Computed values

BaAgAl2 (R-3m, no. 166)
functional: PET-OMat-S (machine-learned potential)
formation energy per atom: -0.21 eV atom⁻¹

Ag3In2GaTe6 (C2, no. 5)
functional: r2SCAN+D3(BJ)
calculated Eg^dir: 0.258 eV

SiO2 (P1)
functional: HISS
calculated Eg^dir: 8.588 eV
lab value: SiO2 (P42/mnm): optical gap = 8.75 eV (single crystal, 290 K, optical absorption threshold)

CsCd2GaSe4 (I-42m, no. 121)
functional: r2SCAN+D3(BJ)-ATM
lowest ω_opt(Γ) (< 0 if imaginary): 30.15 1/cm

Hf2PtSe6 (P-3m1, no. 164), same cell size and shape as Hf2PtS6
functional: SCAN
average DOS within approximately ±0.2 eV of the Fermi level: 0.089 states/eV per atom

PtSn2 (Pnnm, no. 58)
functional: LAK
calculated E_gap: 0.00 eV

In3Ga2As4Sb (R3m, no. 160), pressure: 1.5 GPa
functional: DFT-PBEsol
mean atomic volume: 26.5 Å3/atom

AgZrPO5 (C2/c)
functional: HLE16
remark: doubtful
reciprocal of the direction-averaged inverse hole effective mass: 5.624 m₀

In4N2PSb (P3m1, no. 156), biaxial ε∥ = -3%, (0001) plane
functional: GAM
lowest ω_opt(Γ) (< 0 if imaginary): 31.17 1/cm

SrCaO2 (P4/mmm, no. 123)
functional: r2SCAN+D3(BJ)
mean atomic volume: 15.4 Å3/atom

Ba2ScO4 (I4/mmm, no. 139)
functional: hybrid DFT (HSE06)
calculated E_gap: 0.00 eV

V5FeRu2 (Cmmm, no. 65)
functional: AM05
remark: doubtful: it includes the strain energy of another functional's geometry
formation energy per atom: -0.24 eV atom⁻¹

Sr2Y2AgAuSe2Te4 (Amm2)
functional: SevenNet-0 (machine-learned potential)
formation energy per atom: -1.33 eV atom⁻¹

RbCs2P (Fm-3m, no. 225)
functional: hybrid DFT (HSE06)
crystallographic density Dx: 3.935 g/cm³
average nearest-neighbour interatomic distance: 3.742 Å
a: 8.641 Å
Cs-site bond length averaged over the 8 nearest neighbours: 3.742 Å

CaNiAgSi2 (I-4m2, no. 119)
functional: MS2
remark: doubtful: it includes the strain energy of another functional's geometry
formation energy per atom: -0.25 eV atom⁻¹

SnSi5 (P2/m)
functional: DFT (r2SCAN)
remark: doubtful: the gap is so narrow that the bands may be crossed or inverted
calculated E_gap: 0.12 eV